Compound, Space group, System, Method, Remark, Result, observed
tetragonal GeSiO₄, I4̄, -1% biaxial strain parallel to (001), PBEsol, -, a 4.924 Å; length of lattice vector c 7.509 Å; density 3.005 g/cc; shortest Si–neighbor distance in the first coordination shell 1.641 Å; distance from Si to its farthest first-shell neighbor 1.641 Å; out-of-plane strain normal to (001) 0.700 %, -
ReMoTe₄, -, freestanding sheet, LDA, -, work function Φ 4.6 eV, -
rock salt titanium carbide, -, at a pressure of 6 GPa, LDA, -, N(E) within ~0.2 eV of E_F 0.152 states/eV per atom; ⟨v_F⟩ 5.563 10⁵ m/s, -
WP2, I4/mmm, -, LDA, -, N(E) within ~0.2 eV of E_F 0.557 states/eV per atom; ⟨v_F⟩ 6.774 10⁵ m/s, -
willemite-II silicon nitride, I4̄3d, -2% biaxial strain parallel to (001), PBEsol, without LO-TO splitting, highest optical phonon frequency at Γ 942 cm⁻¹, "unstrained Si3N4 (beta, P63/m): highest zone-centre phonon 1045 cm⁻¹ (ceramic, 300 K, micro-Raman)"
berndtite (tin disulfide), P3̄m1, -, PBE+D3(BJ), -, volume per atom 23 Å³ per atom, -
tetragonal Ni₆PtCo, P4/mmm, -, MACE-MPA-0 (machine-learned potential), -, second-order elastic constant C44 130.7 GPa, -
zinc blende gallium nitride, F4̄3m, -, PBEsol, -, calculated electronic band gap 1.7 eV, "band gap 3.3 eV (zincblende, low temperature)"
vacancy-ordered double perovskite cesium hexachlorostannate, -, +1.5% biaxial strain parallel to (001), GW (G₀W₀@PBE), -, calculated lowest direct band-gap energy E_dir 5.251 eV, "unstrained Cs2SnCl6 (cubic vacancy-ordered perovskite, Fm-3m): optical gap 4.4 eV (powder, optical absorption)"
cubic HfCrF₆, Fm3̄m, -, SevenNet-l3i5 (machine-learned potential), without LO-TO splitting, highest optical phonon frequency at Γ 634 cm⁻¹, -
orthorhombic Zr₂YNaO₆, Pmm2, -, PBEsol, -, "density 4.438 g/cc; mean nearest-neighbor separation 2.059 Å; a 3.698 Å; unit cell dimension b 7.975 Å; length of lattice vector c 4.953 Å; ⟨d_NN⟩ (Y site, 8-fold coordination) 2.417 Å", -
cubic SnSiO₄, F4̄3m, -, PBE0@PBE, -, calculated electronic band gap 5.7 eV, -
tetragonal V₂Ag₂CaO₇, I4/mmm, -, PBE+U, -, formation energy -1.9 eV per atom, -
monoclinic SnAgNaBaSe₄, C2, at a pressure of 2 GPa, PBEsol, -, calculated lowest direct band-gap energy E_dir 1.062 eV, -
trigonal Hg₂SSe, P3m1, -2% biaxial strain parallel to (0001), SevenNet-0 (machine-learned potential), -, volume per atom 28 Å³ per atom, -
trigonal In₂PAs, P3m1, -, SCAN, -, volume per atom 27 Å³ per atom, -
Li3N, P6/mmm, -, PET-OMAD-S+D3(BJ) (machine-learned potential), without LO-TO splitting, highest optical phonon frequency at Γ 758 cm⁻¹, -
HfSnS4, Cmmm, -, rSCAN, -, volume per atom 23 Å³ per atom, -
TaSbSe5, I4mm, -, LDA, -, volume per atom 44 Å³ per atom, -
CsKMgSe2, P-4m2, -, PBEsol, -, lowest optical phonon frequency at Γ (imaginary shown as negative) 53.81 cm⁻¹; ε_∞ (isotropic average) 4.572; mean long-wavelength refractive index 2.138, -
rock-salt NaBr, Fm-3m, "+4.5% biaxial strain in the (001) plane, other dimensions held", PBEsol, -, E(ε) − E(0) 15.06 meV/atom; average in-plane stress (tensile positive) 1.790 GPa, -
Co3NiSi4, R3, +0.75% biaxial strain in the (0001) plane, GFN1-xTB (tight binding), -, E(ε) − E(0) 1.037 meV/atom; average in-plane stress (tensile positive) 1.697 GPa, -
orthorhombic TiNbSiGe, Pmmm, at a pressure of 5 GPa, r2SCAN, -, N(E) within ~0.2 eV of E_F 0.527 states/eV per atom; ⟨v_F⟩ 5.072 10⁵ m/s, -
lithium niobate-type zinc metagermanate, -, -, PBE, -, volume per atom 10 Å³ per atom, -
1T-platinum diselenide, -, +3% biaxial strain parallel to (0001), r2SCAN+D3(BJ), -, calculated electronic band gap 0.0 eV, "PtSe2 (1T, P-3m1): band gap 0.62 eV (film, bilayer, scanning tunneling spectroscopy)"
monoclinic AlInB₂Sb₄, Cm, -2% biaxial strain parallel to (001), PBEsol, -, distance from Sb to its farthest first-shell neighbor 2.681 Å; out-of-plane strain normal to (001) 1.788 %, -
monoclinic Al₃GaN₄, Pm, -, PBEsol, -, lowest optical phonon frequency at Γ (imaginary shown as negative) 171.1 cm⁻¹; ε_∞ (isotropic average) 4.861; mean long-wavelength refractive index 2.205, -
tetragonal AgLi₃O₃, P4₂/mnm, -, PBE, -, lowest optical phonon frequency at Γ (imaginary shown as negative) 88.81 cm⁻¹; ε_∞ (isotropic average) 5.222; mean long-wavelength refractive index 2.285, -
trigonal SnSSe, P3m1, P3m1 atomic arrangement with 40% mixed pairs, rev-vdW-DF2, -, formation energy -0.4 eV per atom, -
hexagonal NbTaN₂, P6̄, -, PET-OMat-S (machine-learned potential), -, second-order elastic constant C44 178.2 GPa; ν_VRH 0.266; polycrystalline longitudinal sound velocity 7.024 km/s; aggregate shear-wave velocity V_S 3.966 km/s; Debye temperature (elastic) 579.9 K, -
monoclinic Sn₄SSeTe₂, P2/m, -, PET-MAD-S 1.6 (machine-learned potential), -, bulk modulus B_0 44 GPa, -
GeSi3O8, C2, -, PBEsol, -, volume per atom 15 Å³ per atom, -